First-principles data

* Al2In2OS5(100) slab (C2, monoclinic), film thickness 4.5 Å: r2SCAN calculated min. direct gap 1.403 eV
* boron arsenide (P63/mmc, hexagonal), 2D slab, layer count 3: HSE03 calculated min. direct gap 0.273 eV [measured: bulk BAs (zinc blende, F-43m): smallest direct gap 4.12 eV (300 K, spectroscopic ellipsometry)]
* ordered MoS0.5Se1.5 (Cm, monoclinic): HSE06@PBE calculated min. direct gap 1.776 eV
* Sb2SeTe2 (R3m, rhombohedral), 2D slab, 1L: HSE06@PBE calculated min. direct gap 1.279 eV [measured: bulk Sb2SeTe2 (alloy, R-3m): band gap 0.38 eV (4.2 K, infrared transmission)]
* GeS4Se4Sn3 (P3m1, trigonal), 2D slab, 1L: vdW-DF-C09 calculated min. direct gap 0.632 eV
* tantalum pentoxide(100) slab (Pmmn, orthorhombic), film thickness 5.8 Å: PBE calculated min. direct gap 2.604 eV [measured: bulk Ta2O5 (Amm2): band gap 4.0 eV (powder, diffuse reflectance)]
* molybdenum sulfide selenide (C2/m, monoclinic), 2D slab, layer count 2: HSE06@PBE calculated min. direct gap 1.931 eV
* α-gallium telluride, 2D slab, 1L: HSE06@PBE calculated min. direct gap 1.768 eV [measured: GaTe (C2/m): band gap 1.67 eV (nanostructure, 4 layers, room-temperature photoluminescence peak)]
* ordered GaTe0.5Se0.5 (P63mc, hexagonal), 2D slab, layer count 4: HSE06@PBE calculated min. direct gap 0.998 eV [measured: GaTe0.5Se0.5 (alloy, monoclinic, C2/m): band gap 1.8 eV (nanostructure, photoluminescence)]
* ordered Sb2Se0.5S2.5 (Cm, monoclinic), 2D slab, 1L: PBE0@PBE calculated min. direct gap 1.943 eV
* orthorhombic lithium thiogallate(010) slab, film thickness 3.9 Å: optB88-vdW calculated min. direct gap 3.103 eV [measured: bulk LiGaS2 (Pna21): band gap 4.15 eV]
* AsGaInP (Pm, monoclinic): GLLB-SC calculated min. direct gap 1.034 eV
* Au2S3 (Fdd2): HSE06 (remark: doubtful: the step to a band edge, which was taken from another method's bands, may not hold here) calculated min. direct gap 0.813 eV
* ordered Cd0.5Zn0.5O(100) slab (Pmn21, orthorhombic), film thickness 8.5 Å: PBEsol+D3(BJ) calculated min. direct gap 0.941 eV
* ordered PbSe0.5Te0.5(11-20) slab (R-3m, rhombohedral), film thickness 8.9 Å: PBEsol calculated min. direct gap 0.926 eV [measured: bulk PbSe0.5Te0.5 (alloy, Fm-3m): band gap 0.3 eV (300 K, optical gap)]
* kesterite Ag2Se4SiZn(100) slab, film thickness 12.0 Å: PBE calculated min. direct gap 1.389 eV